Computed values

Within DFT-LDA, the Ga2PAs(11-20) surface (R-3m, No. 166) (9.8 Å film) is found to have a calculated band gap of 0.71 eV. In experiments on bulk Ga2PAs (alloy, F-43m), the band gap is 2.0 eV (300 K).
The (100) surface of Sb5Se5S2 (C2/m) (6.6 Å film) was studied in r²SCAN (remark: doubtful: it includes the strain energy of another functional's geometry), where its surface formation energy equals 0.27 J/m².